DFT results

Compound & Symmetry & Case & Theory & Atomic volume [Å³ per atom] & experiment \\
\hline
HfSi$_4$CGe$_4$ & R3m & - & PBEsol & 18.8 & - \\
ordered Na$_{0.5}$Li$_{0.5}$NbO$_3$ & R3 & -2% (11$\bar{2}$0) biaxial strain & PET-OMat-S (machine-learned potential) & 11.7 & - \\
ordered Ba$_{1.5}$Sr$_{0.5}$ZrO$_4$ & Amm2 & +1.5% [001] uniaxial strain & PBEsol & 16.4 & - \\
Al$_5$In$_2$AsSb$_4$P$_2$ & Cm & +1% [100] uniaxial strain & PBEsol & 26.8 & - \\
Fe & I4/mmm & - & PBE & 10.9 & Fe (Im-3m): volume 11.78 Å³/atom (diffraction) \\
Y2Ni8GaAl & Cmmm & - & PET-OMat-S (machine-learned potential) & 14.1 & - \\
2H-GaCuO$_2$ & - & - & PBE+D3(BJ) & 11.3 & GaCuO2 (R-3m): volume 11.32 Å³/atom (diffraction) \\
ordered Mg$_{0.25}$Zn$_{0.75}$O & P3m1 & +1% (0001) biaxial strain & rigid-ion Morse (force field) & 11.8 & - \\
PbHf$_2$Sr$_3$O$_9$ & P$\bar{3}$m1 & - & PBEsol & 14.1 & - \\
AlAg$_2$Li & Fm$\bar{3}$m & - & LAK & 16.6 & volume 15.74 Å³/atom (diffraction) \\
Na3SeS2 & P4/mmm & - & PBE & 20.0 & - \\
Ru$_4$RbO$_8$ & I4/m & +2.4% (001) biaxial strain & PBEsol & 12.2 & - \\
Al$_2$AsN & Cm & - & PBEsol & 15.6 & - \\
ordered Cd$_{0.5}$Zn$_{0.5}$S$_{0.75}$Te$_{0.25}$ & P3m1 & - & Stillinger-Weber (force field) & 24.2 & - \\
ordered W$_{0.75}$Mo$_{0.25}$ & P2/m & -2.4% (100) biaxial strain & PBE & 15.6 & - \\
ordered Mg$_{0.5}$Cd$_{0.5}$Se & P3m1 & - & PBEsol & 27.2 & - \\
TiMgO$_3$ & P4mm & - & LDA & 11.7 & TiMgO3 (R-3): volume 10.25 Å³/atom (diffraction) \\
ordered Sn$_{0.5}$Ge$_{0.5}$ & P6$_3$mc & - & GFN1-xTB (tight binding) & 28.3 & - \\
BaCuAlH6 & F-43m & - & PET-OMat-S (machine-learned potential) & 11.9 & - \\
Al$_2$GaAs$_3$ & Cm & - & MACE-MPA-0 (machine-learned potential) & 23.5 & - \\
ordered NbW$_{0.5}$Mo$_{0.5}$ & Pmm2 & at p = 4 GPa & WC & 16.3 & - \\
AlGa3P4 & P-43m & +2.4% biaxial strain in the (001) plane & PBEsol & 20.7 & - \\
ordered GaP$_{0.25}$As$_{0.75}$ & Fmm2 & - & PET-OMAD-S (machine-learned potential) & 22.0 & - \\
Cr$_2$OSI$_2$ & Pmm2 & at p = 1 GPa & rev-vdW-DF2 & 22.2 & - \\